Calculated properties

DFT-PBEsol run on SrRu2O6 (P-31m), -0.75% biaxial strain in the (11-20) plane finished: strain-induced change in total energy = 0.743 meV/atom, average in-plane stress (σxx + σyy)/2 (tensile > 0) = -0.896 GPa
DFT (LDA) run on C4H4O2 (P21), +2% biaxial strain in the (001) plane finished: theoretical minimum direct energy gap = 3.461 eV
rVV10 run on La2CCl2 (P-3m1) finished: bulk modulus = 37 GPa
DFT-r2SCAN run on Ba3SrMg4 (P4/mmm) finished: a = 4.370 Å, c-axis lattice parameter = 16.97 Å, density ρ = 3.058 g/cc, mean nearest-neighbor separation = 3.722 Å, distance from barium to the closest atom in its first coordination shell = 3.775 Å, longest Ba bond length in the first coordination shell = 4.370 Å
DFT-HSE06 run on CdNPb₂Sb (P4/mmm) finished: near-Fermi-level density of states (DOS, window half-width ≈ 0.2 eV) = 0.184 states/eV per atom
DFT-HSE06 run on zinc blende MgTe, -3% uniaxial strain along [111] finished: theoretical energy band gap = 3.14 eV [measured: unstrained MgTe (F-43m): band gap 3.67 eV (2 K)]
MACE-MPA-0 (machine-learned potential) run on NiRuZr₂ (Pmc2₁) finished: modulus of rigidity (Hill average) = 41.83 GPa, Young's modulus (Voigt–Reuss–Hill average) = 112.8 GPa, Poisson's ratio (Voigt–Reuss–Hill average) = 0.348, longitudinal wave velocity of the polycrystalline aggregate = 4.710 km/s, polycrystalline transverse sound velocity = 2.271 km/s, θD^el = 292.7 K
SevenNet-l3i5+D3(BJ) (machine-learned potential) run on Cs₃F₆Ga (I4/mmm) (remark: without LO-TO splitting) finished: ω_max(Γ) = 501 cm^-1